Computed values

Within DFT-r2SCAN, Ga7SbSi8O28 (P1) is found to have a formation energy of -2.5 eV atom⁻¹. Within DFT-r2SCAN, Hf12Zr24C36N (P2/m) (no spin) is found to have a formation energy of -1.0 eV atom⁻¹. Within r2SCAN+rVV10, CaCuSr (Cmcm, orthorhombic) is found to have a formation energy of 0.0 eV atom⁻¹. Within DFT-r2SCAN, Al2GeH2O6 (Pna21, orthorhombic) is found to have a formation energy of -2.3 eV atom⁻¹. Within DFT-r2SCAN, V64AgSi31C32 (P-6m2) is found to have a formation energy of -0.6 eV atom⁻¹. BeCsDyTe3 (Cmcm, orthorhombic) was studied in DFT-HSE06, where its formation energy equals -1.2 eV atom⁻¹. NaCaRhH6 (F-43m) was studied in DFT-r2SCAN, where its formation energy equals -0.6 eV atom⁻¹. Within r2SCAN+rVV10, BiSc2Se (P-6m2, hexagonal) is found to have a formation energy of -1.3 eV atom⁻¹. Within DFT-r2SCAN, AgRhZr4 (P4/mmm, tetragonal) is found to have a formation energy of -0.3 eV atom⁻¹. Within r2SCAN+U, Ca3CdCo4O32P8Sr4 (P1, triclinic) is found to have a formation energy of -2.7 eV atom⁻¹. Ag9Al2Ca (I41/amd, tetragonal) was studied in DFT-r2SCAN, where its formation energy equals -0.1 eV atom⁻¹. Pd3PrZn2 (P6/mmm, hexagonal) was studied in DFT-r2SCAN, where its formation energy equals -0.7 eV atom⁻¹. Ag2BGaS4 (I-4, tetragonal) was studied in r2SCAN+rVV10, where its formation energy equals -0.5 eV atom⁻¹. Within HSE06+D3, BeHg3Te4 (I-42m, tetragonal) is found to have a formation energy of -0.2 eV atom⁻¹. AuLa4 (I4/m, tetragonal) was studied in DFT-PBEsol, where its formation energy equals -0.3 eV atom⁻¹. Within DFT-r2SCAN, Nb7VSi8O32 (Cm) is found to have a formation energy of -2.8 eV atom⁻¹. Bi15NiO64V16 (I-4m2, tetragonal) was studied in DFT-r2SCAN, where its formation energy equals -2.1 eV atom⁻¹. Within r2SCANh, Ag7Cd4CuS16Si4 (P1, triclinic) (spin-restricted) is found to have a formation energy of -0.6 eV atom⁻¹. Within DFT-r2SCAN, B2 AgZn is found to have a formation energy of 0.0 eV atom⁻¹. When it is measured, the formation enthalpy is -13 kJ/mol. InPt2Sn (P63/mmc, hexagonal) was studied in DFT-r2SCAN, where its formation energy equals -0.5 eV atom⁻¹. Within DFT-r2SCAN, Fe3NiSi (P213, cubic) is found to have a formation energy of -0.3 eV atom⁻¹. Within B3LYP, S32Si15Ti (I-4, tetragonal) is found to have a formation energy of -0.7 eV atom⁻¹. Ba2Hg (I4/mmm, tetragonal) was studied in r2SCAN+rVV10, where its formation energy equals -0.4 eV atom⁻¹. Within DFT-r2SCAN, Mg2Mn2Nb2O9 (P-3c1, trigonal) is found to have a formation energy of -2.7 eV atom⁻¹.